First-principles data

zinc-blende AlAs (F-43m) (under uniaxial strain of +4.5% in the [001] direction) was studied in PBE+D3(BJ), where its cell volume per atom equals 23.1 Å³ per atom. When unstrained AlAs (F-43m) is measured, the volume is 22.67 Å³/atom (diffraction). tetragonal BiOI was studied in PBE+D3(BJ), where its single-crystal elastic constant C33 equals 29.87 GPa, its single-crystal elastic constant C44 equals 14.16 GPa and its isotropic Poisson ratio (VRH) equals 0.244. Al3PAs2 (Imm2) (pressure: 6 GPa) was studied in GFN1-xTB (tight binding), where its lowest zone-center optical phonon frequency (negative if imaginary) equals 50.75 1/cm. Within GLLB-SC, cubic Cs3Sb (under uniaxial strain of -2.4% in the [110] direction) is found to have an electron effective mass of 0.42 m_e. ordered GeS0.5Se0.5 (Amm2) was studied in rev-vdW-DF2, where its cell volume per atom equals 21.6 Å³ per atom. rock-salt ZnO (under +4.5% shear between [110] and [001]) was studied in r2SCAN, where its strain-induced change in total energy equals 6.001 meV per atom and its shear stress τ equals 4.275 GPa. NiPdPtFe (Cmmm) ((001) biaxial strain, ε = +0.75%) was studied in EAM (force field), where its strain-induced change in total energy equals 1.173 meV per atom and its average in-plane stress (tensile positive) equals 1.956 GPa. Within PET-OMat-S (machine-learned potential), Pd2PtVSi4 (Pm) is found to have a cell volume per atom of 14.8 Å³ per atom. Ge2N2O (Cmc2_1) ((100) biaxial strain, ε = -3.6%) was studied in LDA, where its directional harmonic mean hole mass ⟨1/mh*⟩⁻¹ equals 1.878 m_e. HfWCSi (R3m) was studied in PET-OMAD-S (machine-learned potential) (remark: doubtful: it relaxed to a cell whose proportions differ from the given one's by over 8%), where its bulk modulus B equals 186 GPa. Ti2ZrPb3O9 (P4mm) was studied in PBE, where its electron effective mass equals 0.99 m_e. Cr4AlCuS8 (F-43m) (pressure: 12 GPa) was studied in PBE, where its cell volume per atom equals 15.9 Å³ per atom. ZnCd4Mg2Se7 (R3m) (under uniaxial strain of +1% in the [0001] direction) was studied in PBEsol, where its length of lattice vector a equals 4.216 Å, its lattice parameter c equals 73.33 Å, its theoretical density equals 4.928 g/cc, its average nearest-neighbor distance equals 2.571 Å, its min. Zn–1NN distance equals 2.449 Å and its maximum first-shell bond length around zinc equals 2.533 Å. Rb2SbNbO6 (Fm-3m) was studied in PBEsol, where its isotropic Poisson ratio (VRH) equals 0.214, its polycrystalline longitudinal sound velocity equals 7.405 km s⁻¹, its polycrystalline transverse sound velocity equals 4.466 km s⁻¹ and its Debye temperature derived from elastic moduli equals 625.0 K. Within PBE, ordered NiGe0.5Si0.5 (Pmn2_1) is found to have a maximum first-shell bond length around nickel of 2.887 Å. Sn7Ir5 (I4mm) (under uniaxial strain of +1.5% in the [001] direction) was studied in PBE, where its average lateral strain equals -0.372 %. Within LDA, FeNi (Pm-3m) is found to have a magnetization M of 1.64 μ_B/atom. In the lab, Fe0.5Ni0.5 (alloy, Fm-3m) shows a saturation moment per atom of 1.56 μB (single crystal, 300 K, disordered, volume magnetization). Within PBE, Co6MoTi (P-6m2) is found to have a cell volume per atom of 11.4 Å³ per atom. Within PBEsol, VP2 (P6/mmm) is found to have a DOS within ~0.2 eV of EF of 0.875 states/eV per atom, a directionally averaged bare plasma frequency of 9.148 eV, an in-plane Drude plasma frequency of 8.824 eV, an ωp ∥ c of 9.765 eV, a bulk resistivity × MFP, directional mean of 4.576 10⁻¹⁶ Ω m² and a ρλ perpendicular to the c-axis of 4.797 10⁻¹⁶ Ω m². SnZnF6 (Pm) was studied in PBE, where its cell volume per atom equals 13.8 Å³ per atom. Experiment gives SnZnF6 (R-3) a volume of 13.55 Å³/atom (diffraction). Within PBEsol, ordered Hf0.5Zr0.25Ti0.25N (Cm) is found to have a DOS within ~0.2 eV of EF of 0.379 states/eV per atom. ordered WTiSe0.5S0.5Te3 (Pm) ((001) biaxial strain, ε = +1.5%) was studied in rev-vdW-DF2, where its DOS within ~0.4 eV of EF equals 0.431 states/eV per atom, its strain-induced change in total energy equals 3.996 meV per atom and its average in-plane stress (tensile positive) equals 1.770 GPa. Within r2SCAN, W4SeTe7 (P3m1) (remark: doubtful: it includes the strain energy of another functional's geometry) is found to have a formation enthalpy of -0.11 eV/atom. Within TPSS, cubic BaTiO3 (Pm-3m) (-2.4% uniaxial strain along [110]) (remark: doubtful) is found to have a directional harmonic mean hole mass ⟨1/mh*⟩⁻¹ of 1.165 m_e.